## Hf2ZrGe2 (space group P4/mbm, #127)
HSE06 results
volume: 19 Å³ per atom

## Hf2ZrSnS8 (space group C2/m, #12)
r2SCAN+D3(BJ) results
volume: 23 Å³ per atom

## MgZn3STe3 (space group Amm2, #38), -2% axial strain in the [100] direction
GGA-PBEsol results
volume: 27 Å³ per atom

## USrO4 (space group R-3m, #166)
r²SCAN results
volume: 14 Å³ per atom

## Ru8Si (space group I4/mmm, #139), -1.2% axial strain in the [110] direction
r²SCAN results
volume: 13 Å³ per atom

## PbSi4C3Ge2 (space group Imm2)
rev-vdW-DF2 results
volume: 16 Å³ per atom

## FeAlGe (space group P4/nmm, #129)
SevenNet-0 (machine-learned potential) results
volume: 15 Å³ per atom

## CdS (space group P3m1)
GGA-PBEsol results
volume: 25 Å³ per atom
measured: CdS (F-43m): volume = 24.81 Å³/atom (diffraction)

## RuIrO4 (space group Cmmm, #65), +3% axial strain in the [010] direction
r²SCAN results
volume: 11 Å³ per atom

## Co5Al4Ge (space group P4/mmm, #123)
HISS results
remark: doubtful
volume: 12 Å³ per atom

## TiZn7 (space group Fm-3m, #225)
SevenNet-0 (machine-learned potential) results
volume: 15 Å³ per atom

## Cr2FeGaN (space group P4/mmm, #123)
LDA results
volume: 10 Å³ per atom

## Nb3Fe2Au (space group P4/mmm, #123)
PET-OMat-S (machine-learned potential) results
volume: 16 Å³ per atom

## Fe2Ni9Si (space group P4/mmm, #123)
BEEF-vdW results
volume: 11 Å³ per atom

## Ir2CoPdSi2 (space group P3m1, #156), (0001)-plane biaxial strain: -2%
r2SCAN+rVV10 results
volume: 13 Å³ per atom

## La2Cu3ZnSn4 (space group P-4m2, #115), (001)-plane biaxial strain: -0.75%
r²SCAN results
volume: 22 Å³ per atom

## Co4Zn3Sn (space group I4/mmm)
GGA-PBEsol results
volume: 12 Å³ per atom

## Sc4CGa2 (space group I4/mmm, #139)
GGA-PBEsol results
volume: 19 Å³ per atom

## BaSF (space group C2/m, #12)
HSE06 results
volume: 23 Å³ per atom
measured: volume = 22.68 Å³/atom (293 K, diffraction)

## HfNi2Si2 (space group I4/mmm), +1.5% uniaxial strain along [100]
r²SCAN results
volume: 13 Å³ per atom

## Ta5Sb (space group P-62m, #189)
GGA-PBEsol results
volume: 18 Å³ per atom

## Sc3SbIn2F14 (space group Imm2, #44)
GGA-PBEsol results
volume: 15 Å³ per atom

## KReF6 (space group Fm-3m, #225)
SCAN+rVV10 results
volume: 22 Å³ per atom

## Ru6CoSi7 (space group P4/mmm, #123)
GGA-PBEsol results
volume: 12 Å³ per atom

## Tl2NbBr2I4 (space group I4/mmm, #139)
r²SCAN results
volume: 37 Å³ per atom

## Cs2Ag2HfS4 (space group C222, #21)
PET-MAD-S 1.6 (machine-learned potential) results
volume: 29 Å³ per atom

## Sr2IrInO6 (space group C2/m), -0.75% biaxial strain in the (001) plane
MACE-MPA-0 (machine-learned potential) results
volume: 13 Å³ per atom

## PuNi5 (space group P6/mmm)
MACE-MPA-0 (machine-learned potential) results
volume: 14 Å³ per atom
measured: volume = 13.62 Å³/atom (diffraction)

## ZnIn2SnN4 (space group Pm)
r²SCAN results
volume: 15 Å³ per atom

## HfZrW2C2N2 (space group C2/m)
SevenNet-0 (machine-learned potential) results
volume: 12 Å³ per atom

## FeCoPd6 (space group P4/mmm, #123), under 10 GPa
GGA-PBEsol results
volume: 13 Å³ per atom

## Zn6SSe2Te3 (space group Pm, #6)
GGA-PBEsol results
volume: 24 Å³ per atom